Computed values

ScMnCo (Imma) | r2SCAN (remark: not the ground state; doubtful: it includes the strain energy of another functional's geometry) | E_f: -0.12 eV/atom
monoclinic FePb2TaO6 (C2/m) | rSCAN | largest local spin magnetic moment μ_spin: 4.132 μB; vs expt.: FePb2TaO6 (alloy, R3m): ordered moment 3.08 μB (for Fe, 10 K, neutron powder diffraction)
rhombohedral Bi3AlO6 (R3) | SevenNet-l3i5 (machine-learned potential) | atomic volume: 14.5 A^3/atom
WMoO6 (P21), +2.25% uniaxial strain along [100], other dimensions held | r2SCAN | computed Eg: 1.72 eV
orthorhombic Sc2TiFeO6 (Amm2) | r2SCAN | largest local spin magnetic moment μ_spin: 3.547 μB
ThSbTe (P4/nmm) | LDA | atomic volume: 28.3 A^3/atom
hexagonal Ir2GaSb (P-6m2) | LDA | average DOS within approximately ±0.2 eV of the Fermi level: 0.403 states/eV per atom | average vF: 7.209 10⁵ m/s
orthorhombic magnesium hydride (Imma), starting space group Imma | LAK | computed Eg: 3.16 eV
SnSi5 (C2/m) | GFN1-xTB (tight binding) | Debye temperature (elastic): 405.6 K
tetragonal lutetium tantalate (P-4m2), under an applied pressure of 1.5 GPa | PBE0@PBE | computed direct band gap: 5.844 eV
SC16 gallium arsenide (Pa-3), under an applied pressure of 1.5 GPa | r2SCAN | atomic volume: 20.6 A^3/atom; vs expt.: GaAs (F-43m) at ambient pressure: volume 22.59 Å³/atom (diffraction)
TiO2 (P42/nmc) | GW (G0W0@PBE) | computed direct band gap: 3.886 eV; vs expt.: TiO2 (anatase, I41/amd): smallest direct gap 3.5 eV
hexagonal-diamond germanium, applied [11-20]–[0001] shear of +3.6% | r2SCAN | lowest zone-center optical phonon frequency (negative if imaginary): 54.48 1/cm
rock salt lead selenide (Fm-3m), under biaxial strain of +0.5% in the (111) plane | GFN1-xTB (tight binding) | atomic volume: 26.1 A^3/atom; vs expt.: unstrained PbSe (Fm-3m): volume 28.67 Å³/atom (298 K, diffraction)
monoclinic IrPd3GeSi3 (Pm) | SevenNet-0 (machine-learned potential) (remark: without LO-TO splitting) | highest optical phonon frequency at Γ: 329 1/cm
orthorhombic HfWO5 (Pmn21) | PBE0@PBE | computed Eg: 2.97 eV
monoclinic MgNiO2 (C2/m), (001) in-plane biaxial strain of +1.5%, no out-of-plane cell relaxation | r2SCAN+rVV10 | largest local spin magnetic moment μ_spin: 1.671 μB
1T-hafnium diselenide (P-3m1), uniaxially strained by +1.6% along [11-20] | HSE06@PBE | computed direct band gap: 2.194 eV; vs expt.: unstrained HfSe2 (1T, P-3m1): smallest direct gap 2.02 eV (reflectivity)
orthorhombic PdSn4 (Ccce), uniaxially strained by -1% along [001] | r2SCAN | average DOS within approximately ±0.2 eV of the Fermi level: 0.340 states/eV per atom | total energy per atom referenced to zero strain: 0.620 meV/atom | σ_uniaxial (tensile > 0): -0.725 GPa
germanium diselenide, atomically thin sheet, biaxially strained in plane by +3.2% | PBE | EA: 5.84 eV
cubic Mg3Cd (Pm-3m), uniaxially strained by +2.4% along [001] | CHGNet 0.3.0 (machine-learned potential) (remark: without LO-TO splitting) | highest optical phonon frequency at Γ: 191 1/cm
HgZn3Te4 (Cm) | PBE | conduction-band effective mass: 0.05 m0
MgZnSn2O6 (Cm) | MACE-MPA-0 (machine-learned potential) | atomic volume: 12.8 A^3/atom
trigonal Nb2SSeTe2 (P3m1), fixed Re2SSeTe2 cell | LDA | average DOS within approximately ±0.2 eV of the Fermi level: 1.167 states/eV per atom
CsTlSn2Cl6 (P4/mmm) | HSE06@PBE | computed direct band gap: 1.053 eV
tetragonal RuNiSi2 (P4/mmm) | r2SCAN | average DOS within approximately ±0.2 eV of the Fermi level: 0.291 states/eV per atom | average vF: 5.199 10⁵ m/s
GeSi3 (P3m1) | PBEsol | lowest zone-center optical phonon frequency (negative if imaginary): 80.84 1/cm
tetragonal RuMo4 (I4/mmm) | LDA | average DOS within approximately ±0.2 eV of the Fermi level: 0.867 states/eV per atom
monoclinic Li2VCrO4 (C2/m), uniaxially strained by -3% along [001] | PBE | lattice parameter along the a axis: 9.995 Å | length of lattice vector b: 2.918 Å | c-axis length: 4.820 Å | ρ: 4.324 g/cm³ | mean NN distance: 2.014 Å | d_min(O–first shell): 2.003 Å
tetragonal HgZn2PSb (P4mm) | PBE | E_f: 0.11 eV/atom
orthorhombic Ni2GeSi (Pmc21), applied [001]–[010] shear of +1.5% | LDA | mean NN distance: 2.273 Å | d_min(Si–first shell): 2.240 Å | largest Si–ligand distance in the first coordination shell: 2.742 Å
hexagonal Li2AgP (P63/mmc), under an applied pressure of 3 GPa | revPBE | average DOS within approximately ±0.2 eV of the Fermi level: 0.066 states/eV per atom